Calculated properties

1. trigonal Mg$_2$SSe (P3m1), P incorporated on the Se sublattice (site 1 of 2), site fraction 1/8: PBE (remark: doubtful: the moment doesn't fit the electron count, so bands are partly filled on this k-mesh) calculated widest gap near the Fermi level 2.037 eV, calculated gap between filled and empty levels 0.000 eV
2. MgCdS2O8 (Amm2), N substituting for O (site 2 of 4), 12.5% N: HSE06@PBE (remark: doubtful) calculated widest gap near the Fermi level 2.317 eV
3. monoclinic Al$_2$GaInO$_6$ (Cm), Pb incorporated on the In sublattice, site fraction 1/4: PBEsol+D3(BJ) calculated widest gap near the Fermi level 1.382 eV, calculated gap between filled and empty levels 0.000 eV
4. cubic ZrBaO$_3$, neutral Zr vacancy defect, 40-atom supercell: r2SCAN+rVV10 (remark: doubtful: the moment doesn't fit the electron count, so bands are partly filled on this k-mesh) calculated widest gap near the Fermi level 2.950 eV, calculated gap between filled and empty levels 0.000 eV; vs experiment: undoped ZrBaO3 (cubic perovskite, Pm-3m): band gap 4.8 eV (powder, UV-visible spectroscopy)
5. willemite-II Si3N4 (I-43d), Ge substituting for Si, 1 in 12: PBE calculated widest gap near the Fermi level 3.699 eV, calculated gap between filled and empty levels 3.699 eV; vs experiment: undoped Si3N4 (amorphous): band gap 5.0 eV (approximate value)
6. kyanite (Al$_2$SiO$_5$): HSE06 calculated widest gap near the Fermi level 7.720 eV, calculated gap between filled and empty levels 7.720 eV; vs experiment: band gap 9.4 eV (kyanite, 300 K, normal-incidence specular reflectance)
7. trigonal Ge$_5$Si$_3$ (P3m1): r2SCAN calculated widest gap near the Fermi level 0.395 eV, calculated gap between filled and empty levels 0.395 eV
8. brownmillerite Sr2In2O5 (Ima2), P substituting for O (site 3 of 3), 5% P: PBEsol calculated widest gap near the Fermi level 0.228 eV, calculated gap between filled and empty levels 0.201 eV
9. trigonal AlBN$_2$ (P3m1), biaxially strained by -2% in the ordered crystal's own (0001) plane: PBE calculated widest gap near the Fermi level 3.541 eV, calculated gap between filled and empty levels 3.541 eV
10. triclinic Al$_4$Ga$_4$P$_5$As$_3$ (P1), neutral Ga vacancy defect (site 1 of 4), 32-atom supercell: HSE06 (remark: doubtful: the moment doesn't fit the electron count, so bands are partly filled on this k-mesh) calculated widest gap near the Fermi level 1.074 eV, calculated gap between filled and empty levels 0.000 eV, net spin moment of the cell 1.499 μB, largest spin moment on one atom 0.264 μB
11. Hf2N2O (C2/m): HSE06@PBE calculated widest gap near the Fermi level 3.195 eV, calculated gap between filled and empty levels 3.195 eV
12. tetragonal GeSi$_3$O$_8$ (P-4), neutral O vacancy defect (next to 1 Ge and 1 Si), 24-atom supercell: PBE calculated widest gap near the Fermi level 5.055 eV, calculated gap between filled and empty levels 5.055 eV
13. Sc2O3 (R-3c), Al substituting for Sc, 1 in 16: LDA calculated widest gap near the Fermi level 4.107 eV, calculated gap between filled and empty levels 4.107 eV; vs experiment: undoped Sc2O3 (Ia-3): band gap 5.7 eV
14. ilmenite-type ZnGeO3 (R-3): PBEsol+D3 calculated widest gap near the Fermi level 2.083 eV, calculated gap between filled and empty levels 2.083 eV
15. orthorhombic AlGaPAs (Pmm2), In incorporated on the Al sublattice, site fraction 1/8: SCAN calculated widest gap near the Fermi level 1.513 eV, calculated gap between filled and empty levels 1.513 eV
16. BiCuSeO (P4/nmm), neutral Bi vacancy, 32-atom cell: LDA calculated widest gap near the Fermi level 0.483 eV, calculated gap between filled and empty levels 0.000 eV; vs experiment: undoped BiCuSeO (tetragonal ZrCuSiAs type, P4/nmm): band gap 0.8 eV (powder, 300 K, UV-Vis diffuse reflectance)
17. ZnH$_2$O$_2$, neutral O vacancy defect in a sheet, 35-atom supercell: r2SCAN calculated widest gap near the Fermi level 3.022 eV, calculated gap between filled and empty levels 3.022 eV
18. Al2AsSb (Pmn21), P substituting for As, 1 in 8: LDA calculated widest gap near the Fermi level 0.761 eV, calculated gap between filled and empty levels 0.761 eV
19. Pb4S2SeTe (P-1), neutral Te vacancy, 32-atom cell: HSE06@PBE calculated widest gap near the Fermi level 0.452 eV, calculated gap between filled and empty levels 0.452 eV
20. trigonal SnSi$_3$C$_4$ (P3m1), N incorporated on the C sublattice (site 3 of 4), 6.25% N-doped: HSE06 calculated widest gap near the Fermi level 0.844 eV, calculated gap between filled and empty levels 0.000 eV
21. beta-BiI, neutral I vacancy defect (site 1 of 2), 24-atom supercell: HSE03 calculated widest gap near the Fermi level 0.727 eV, calculated gap between filled and empty levels 0.000 eV, net spin moment of the cell 1 μB, largest spin moment on one atom 0.239 μB; vs experiment: BiI (C2/m): band gap 0.14 eV (ARPES on cleaved)
22. CdZn7S8 (P3m1): LDA calculated widest gap near the Fermi level 1.609 eV, calculated gap between filled and empty levels 1.609 eV
23. tetragonal Al$_2$GaInSb$_4$ (I-42m), neutral Ga on the Al site, 32-atom supercell: SCAN calculated widest gap near the Fermi level 0.585 eV, calculated gap between filled and empty levels 0.585 eV
24. rhombohedral AlIn$_4$P$_5$ (R3m), Ge incorporated on the P sublattice (site 1 of 5), 5% Ge-doped: PBEsol calculated widest gap near the Fermi level 0.760 eV, calculated gap between filled and empty levels 0.000 eV; vs experiment: Al0.2In0.8P (P63mc): band gap 1.8 eV (nanostructure, 300 K, broad cathodoluminescence peak assigned to the shell)
25. Si, substitutional C dopant, site fraction 1/32: GFN1-xTB (tight binding) calculated widest gap near the Fermi level 0.386 eV, calculated gap between filled and empty levels 0.386 eV; vs experiment: undoped Si (diamond cubic, Fd-3m): band gap 1.1 eV
26. trigonal In$_6$SbAs$_2$P$_3$ (P31m), Pb incorporated on the In sublattice (next to 1 As and 3 P), 16.7% Pb-doped: HSE06 calculated widest gap near the Fermi level 0.313 eV, calculated gap between filled and empty levels 0.000 eV
27. InGa5P3As3 (Cm): PBEsol calculated widest gap near the Fermi level 0.608 eV, calculated gap between filled and empty levels 0.608 eV
28. hexagonal MoWTe$_4$ (P-6m2): HSE06 calculated widest gap near the Fermi level 1.183 eV, calculated gap between filled and empty levels 1.183 eV
29. trigonal Se (P3$_1$21), neutral Se interstitial, 27-atom supercell: PBE0@PBE calculated widest gap near the Fermi level 1.567 eV, calculated gap between filled and empty levels 1.567 eV; vs experiment: undoped Se (grey (trigonal), P3121): band gap 1.8 eV
30. rhombohedral Ga$_2$InScO$_6$ (R3), Cd incorporated on the In sublattice, site fraction 1/4: PBE calculated widest gap near the Fermi level 2.362 eV, calculated gap between filled and empty levels 0.000 eV
31. hexagonal Sn$_3$Ti$_3$N$_8$ (P-6), C incorporated on the N sublattice (next to 3 Ti), 6.25% C-doped: HSEsol (remark: doubtful) calculated widest gap near the Fermi level 1.539 eV
32. ZrO2 (P42/nmc), neutral Zr interstitial, under -1.2% of biaxial strain in the (001) plane, 24-atom cell: PBEsol calculated widest gap near the Fermi level 1.750 eV, calculated gap between filled and empty levels 1.273 eV; vs experiment: undoped ZrO2 (tetragonal, P42/nmc): band gap 5.78 eV (direct)